Simulation summary

AuCu3-type YIn3 (Pm-3m) / r2SCAN / intrinsic resistivity at 300 K: 13 μΩ·cm [lab value: resistivity = 8 μΩ cm (single crystal, 295 K, four-wire resistance)]
tetragonal Zn₂PtNi (P4/mmm, No. 123) / PBEsol / intrinsic resistivity at 300 K: 4 μΩ·cm
tetragonal Th₃Ge₂ (P4/mbm, No. 127) / r2SCAN / intrinsic resistivity at 300 K: 63 μΩ·cm
hexagonal NiZr₆Te₂ (P-62m, No. 189) / r2SCAN / intrinsic resistivity at 300 K: 44 μΩ·cm
hexagonal Hf₃N₂S (P-6m2, No. 187) / PBEsol / intrinsic resistivity at 300 K: 27 μΩ·cm
tetragonal dicopper antimonide (Cu₂Sb) (P4/nmm, No. 129) / r2SCAN / intrinsic resistivity at 300 K: 9 μΩ·cm
tetragonal CuZrGe (I4/mmm, No. 139) / PBEsol / intrinsic resistivity at 300 K: 13 μΩ·cm
cubic ZnMgGe (F-43m, No. 216) / r2SCAN / intrinsic resistivity at 300 K: 20 μΩ·cm